Computed values

PBE run on β-Mo2N, +3% equibiaxial strain in (001) finished: volume = 12.5 A^3/atom [expt.: unstrained Mo2N (I41/amd): volume 11.76 Å³/atom (diffraction)]
PET-MAD-S 1.6 (machine-learned potential) run on GaSn [I-4m2] finished: volume = 23.0 A^3/atom
PBE run on MnFe2Ni3 [P2/m], +3% equibiaxial strain in (001) finished: volume = 12.1 A^3/atom
PBE run on WMoN2Br2 [P-6m2] finished: volume = 15.2 A^3/atom
MACE-MPA-0 (machine-learned potential) run on GeInSbSe4 [I-4m2] finished: volume = 26.0 A^3/atom
PBE run on Li3La [Fm-3m] finished: volume = 26.0 A^3/atom
r2SCAN run on ZnSnO3 [Pnma] finished: volume = 11.0 A^3/atom
PBE run on LuTaSe4 [P-4m2] finished: volume = 24.2 A^3/atom
PBE run on CaF2 [Pnma] finished: volume = 12.9 A^3/atom [expt.: CaF2 (Fm-3m): volume 13.59 Å³/atom (diffraction)]
PBEsol run on In3Cu5O4 [C2], -2% equibiaxial strain in (001) finished: volume = 16.0 A^3/atom
r2SCAN run on KBaF3 [Pm-3m] finished: volume = 20.1 A^3/atom
SevenNet-l3i5+D3(BJ) (machine-learned potential) run on 2H-CuScO2 finished: volume = 12.7 A^3/atom [expt.: volume 12.79 Å³/atom (300 K, diffraction)]